First-principles data

[SevenNet-l3i5 (machine-learned potential)] CoPt3Ge4 (Pm, no. 6), (001) in-plane biaxial strain of +2.25%, no out-of-plane cell relaxation: strain-induced change in total energy = 14.54 meV/atom, half-trace of the in-plane stress tensor (compression negative) = 6.103 GPa
[HSE06@PBE] tritantalum pentanitride (Imm2, no. 44), +3% (001) biaxial strain: theoretical min. direct gap = 2.529 eV
[GGA-PBE] TiMo2NiGe8 (Pm, no. 6), (010) in-plane biaxial strain of -3%, no out-of-plane cell relaxation: electronic density of states near the Fermi level (within about 0.4 eV) = 0.348 states/eV per atom, strain-induced change in total energy = 29.45 meV/atom, half-trace of the in-plane stress tensor (compression negative) = -10.16 GPa
[PBE0@PBE] WMoS2Se2 (Cm, no. 8): theoretical min. direct gap = 2.344 eV; vs experimental value: WMoS2Se2 (alloy, P63/mmc): optical gap 1.74 eV (nanostructure, UV-Vis absorbance)
[MACE-MPA-0 (machine-learned potential)] Ru2FeNi (C2/m): enthalpy of formation = 0.1 eV/atom
[GGA-PBEsol] La2MnSnO6 (C2/m, no. 12), +2% [100] uniaxial strain, lateral dimensions fixed: theoretical band gap = 0.5 eV
[PET-OMat-S (machine-learned potential)] B4P2AsSb (R3m) (remark: without LO-TO splitting): top zone-centre optical mode = 771 1/cm
[GFN1-xTB (tight binding)] NbW3S8 (Pmm2), at 8 GPa: electronic density of states near the Fermi level (within about 0.4 eV) = 0.296 states/eV per atom
[GGA-PBE] EuZn2Ge2 (P4/nmm, no. 129), shear strain of +3% between the [110] and [001] directions (remark: doubtful): electronic density of states near the Fermi level (within about 0.2 eV) = 0.479 states/eV per atom, spin polarisation of the electronic states near the Fermi level = 54.90 %
[GGA-PBEsol] magnesium tin nitride (R3m, no. 160), fixed MgGeN2 cell (remark: without LO-TO splitting): top zone-centre optical mode = 767 1/cm
[GGA-PBE] rock-salt InN (Fm-3m) (remark: doubtful: the gap is so narrow that the bands may be crossed or inverted): theoretical band gap = 0.1 eV; vs experimental value: InN (P63mc): band gap 0.7 eV (300 K, direct)
[GGA-PBE] IrCo2Ni (R-3m, no. 166), fixed FeCo2Ni cell: theoretical band gap = 0.0 eV